With strained cells' stresses (r2SCAN+rVV10), we obtain for Sr4Sb2Te (I-42d) (temperature: 300, bands: hse06, carriers: electrons, doping: 19) a longitudinal modulus CL as entered in AMSET of 67 GPa.
Calculations on MgAl2GeSe2 (I-4m2) with HSE06 (remark: or more) yield a mh* in the heaviest direction (HSE06) of 50 mₑ.
With a learned potential, at 300 K with vibrations, on a structure that the potential relaxed and DFT didn't, we obtain for MgAl38SiSb40 (P-42m) a MLIP atomic volume at 300 K with phonon contributions of 29.02 Å³ per atom.
With HSE06 with spin-orbit coupling, we obtain for Bi5Sb3C6H12Te10Cl4 (P1) an offset of the smallest direct gap above the band gap from the HSE06 hybrid functional with spin-orbit interaction of 0.01 eV.
Calculations on NbSI2 (C2) with r2SCAN+D4 yield a magnetization M of 0.0 μ_B/atom.
When AlAsO4 (P3221) is measured, the density is 3.25 g/cm³ (trigonal, 298 K). Calculations on α-AlAsO4 with r²SCAN yield a volumetric mass density of 3.33 g cm⁻³, an energy above the convex hull of competing phases of -91 meV/atom and a cohesive energy (E_coh) of 5.15 eV/atom.
Calculations on Sr5Ge2N6 (C2/c) with HSE06 yield an atomic volume of 17 Å³ per atom.
With r²SCAN, we obtain for HfZr3N4 (Pm-3m) an enthalpy of formation of -1.9 eV/atom.
Calculations on Cu13Al2SnS16 (Cm) with r²SCAN yield an atomic volume of 18 Å³ per atom.
With HSE06, on the structure from r2SCANh, we obtain for LuGa(BO3)2 (R-3) an optical dielectric constant ε∞ calculated with HSE06 of 3.24.
Calculations on the (210) surface of HBr (Pnma) with r2SCAN+D4 yield a surface energy per unit area of 0.1 J/m2.
With r²SCAN, we obtain for Sr2TaO4 (I4/mmm) a magnetization M of 0.0 μ_B/atom.
With r²SCAN, we obtain for Sc5Ge3(10-12) (P63/mcm) a surface energy per unit area of 1.4 J/m2.
Measurements on SrPbO3 (Pnma) find a volume of 14.54 Å³/atom (diffraction). With HSE06, we obtain for orthorhombic SrPbO3 (Pnma) an atomic volume of 15 Å³ per atom.
With r2SCAN+rVV10, we obtain for Ge3Te2Se(11-20) (P3m1) a surface energy per unit area of 0.5 J/m2.
With r2SCAN+rVV10, for the best-conducting or the mean polarisation, we obtain for PoTe (Fm-3m) a first plasmon energy Ep (best-conducting or mean polarisation) of 5.42 eV.
With r2SCAN+rVV10, we obtain for LiGe2Br5 (Imm2) a computed band gap of 2.3 eV.
With r²SCAN, we obtain for KNa5(O2)3 (Amm2) an enthalpy of formation of -1.2 eV/atom.
With r2SCAN+rVV10, we obtain for BaGeO(TeO3)2 (Ama2) a volumetric mass density of 6.11 g cm⁻³, an energy above the convex hull of competing phases of 60 meV/atom and a cohesive energy (E_coh) of 4.60 eV/atom.
Calculations on MgBeMn2Al4Mo3O16(01-11) (P3m1) with r²SCAN yield a surface energy per unit area of 1.4 J/m2.
With HSE06, we obtain for CuPtCl4 (Pbam) a computed band gap of 2.3 eV.
Calculations on CaPbSnTe3 (Imm2) (temperature: 600, bands: hse06, carriers: holes, doping: 19) with AMSET without the carriers' screening of phonons (r2SCAN's bands fitted to HSE06's, with spin-orbit coupling) yield a thermoelectric power from AMSET for 10¹⁹ holes/cm³ at 600 K of 303 μV K⁻¹, a p-type PF_max (AMSET, 600 K) of 17.4 μW/(cm K²), an AMSET best-axis power factor S²σ at optimal hole doping at 600 K of 56.1 μW/(cm K²), a p-type power factor anisotropy at 600 K (AMSET, best-axis peak over worst-axis value at the same doping) of 13.8 and a maximum p-type thermoelectric figure of merit at 600 K (assumed κL) of 0.53.
With HSE06, we obtain for Cs2Hf7O15 (C2/m) a computed smallest direct band-gap energy Eg,dir of 6.39 eV.
With r2SCAN+U, we obtain for Ca4Al3CrSiBO14 (P1) (remark: without LO-TO splitting) a highest optical phonon frequency at Γ of 1049 cm-1.
With r²SCAN, we obtain for Ba2BiAlSe5 (Pnma) a volumetric mass density of 5.40 g cm⁻³, an energy above the convex hull of competing phases of -22 meV/atom and a cohesive energy (E_coh) of 4.06 eV/atom.
Calculations on Be3WN4 (P-43m) (temperature: 300) with Boltzmann equation in PET-MAD, on a structure that the potential relaxed and DFT didn't yield an average phonon thermal conductivity at 300 K from Boltzmann transport with an ML potential of 57.94 W/mK, a lattice contribution to the thermal conductivity at 300 K, maximum over all directions (Boltzmann transport, machine-learnt potential) of 57.94 W/mK, a phonon thermal conductivity κph in the direction where it is lowest, from the Boltzmann equation with an ML potential at 300 K of 57.94 W/mK, a κL anisotropy (max/min) at 300 K from the phonon BTE with an ML potential of 1.00, a directionally averaged lattice thermal conductivity κL of the isotopically pure crystal at 300 K from the phonon BTE with an ML potential of 59.96 W/mK and a mean frequency-normalised phonon linewidth at 300 K from MLIP-based Boltzmann transport of 0.41 %.
With r²SCAN, we obtain for Lu2Br5Cl (Pnc2) a shear modulus G of 9.3 GPa and a Young's modulus of 22.8 GPa.
Calculations on K2SrHgSb2 (Pmc21) with r2SCAN+rVV10 yield a bulk modulus B0 of 27 GPa.
Calculations on ZnInPS (R3m) with r2SCAN+rVV10 yield a volumetric mass density of 4.45 g cm⁻³, an energy above the convex hull of competing phases of 69 meV/atom and a cohesive energy (E_coh) of 3.33 eV/atom.
With r2SCAN+rVV10, we obtain for the (112) surface of Sc2Al5Si (P4/mmm) a work function of 4.4 eV.
Calculations on YZr2Pt2AuSb4 (Cc) with r²SCAN yield an atomic volume of 22 Å³ per atom.
With PBEsol, we obtain for TiTaO4 (Cmm2) an enthalpy of formation of -2.9 eV/atom.